Calculated properties

diamond (C) / r2SCAN meta-GGA / volume per atom: 5.6 A^3/atom; vs expt.: volume = 5.67 Å³/atom (diffraction)
tetragonal Li2CN2 (space group #139), -3% biaxial strain in the (001) plane / PET-MAD-S 1.6 (machine-learned potential) / volume per atom: 11.2 A^3/atom; vs expt.: unstrained Li2CN2 (I4/mmm): volume = 11.78 Å³/atom (diffraction)